First-principles data

zinc-blende GaN in F-43m, -0.75% biaxial strain in the (001) plane by PBE => volume 11.7 Å³/atom; vs observed: unstrained GaN (P63mc): volume 11.52 Å³/atom (diffraction)
CaHfO6PbTi in Pm, at 3 GPa by LAK (remark: doubtful: the cells may differ in a second way, such as a distortion that only some of them made, so their differences needn't come from the stated change) => volume 13.0 Å³/atom
wurtzite InN, at 3 GPa by GFN1-xTB (tight binding) => volume 16.8 Å³/atom; vs observed: InN (P63mc) at ambient pressure: volume 15.39 Å³/atom (diffraction)
zincblende GaSb by MACE-MPA-0 (machine-learned potential) => volume 29.8 Å³/atom
KO6YZr2 in P4/mmm by PBE => volume 14.0 Å³/atom
cinnabar-type HgSe by SCAN => volume 28.0 Å³/atom; vs observed: HgSe (F-43m): volume 28.07 Å³/atom (diffraction)
Ge2NbSi2Ti in C2 by PET-MAD-S 1.6 (machine-learned potential) => volume 15.1 Å³/atom
AlF4K in Cmmm by SevenNet-0+D3(BJ) (machine-learned potential) => volume 14.7 Å³/atom; vs observed: AlF4K (P4/mbm): volume 13.05 Å³/atom (diffraction)
Hg7S6Se in Imm2 by r2SCAN => volume 26.6 Å³/atom
ordered YSc0.5Ga0.5N2 in R3m by r2SCAN => volume 12.5 Å³/atom
S2Se5Zn7 in R3m by LDA => volume 20.9 Å³/atom
AlB2-type B2Sc, +1% uniaxial strain along [11-20] by PBEsol => volume 9.9 Å³/atom; vs observed: unstrained B2Sc (P6/mmm): volume 10.08 Å³/atom (diffraction)
Pb2ZrRuO6 in Amm2 by SevenNet-l3i5 (machine-learned potential) => volume 14.1 Å³/atom
Fe5Ni in Cmmm by PBE => volume 11.8 Å³/atom
Fe2MnPd3 in P4/mmm by LDA => volume 13.1 Å³/atom
SiGe in Imm2 by Tersoff (force field) => volume 21.3 Å³/atom
rocksalt SnTe by LDA => volume 30.5 Å³/atom; vs observed: volume 31.55 Å³/atom (diffraction)
YGaN2 in Cm by MACE-MPA-0 (machine-learned potential) => volume 14.8 Å³/atom
Ca2Ni3O6Sr in Cmmm by PBE => volume 12.1 Å³/atom
As2FeLiO7 in C2 by PBE+U => volume 12.2 Å³/atom
CaPd5 in P6/mmm, +1.6% biaxial strain in the (0001) plane by PBEsol => volume 17.9 Å³/atom; vs observed: unstrained CaPd5 (P6/mmm): volume 16.15 Å³/atom (diffraction)
ordered Ta0.4Nb0.6N in Cm, -1% biaxial strain in the (001) plane by PBE => volume 10.8 Å³/atom
MoN2Ti in P6_3/mmc, -2% biaxial strain in the (0001) plane by PET-OMAD-S (machine-learned potential) => volume 9.3 Å³/atom
Cd5MgO6 in P31m by PBEsol => volume 15.3 Å³/atom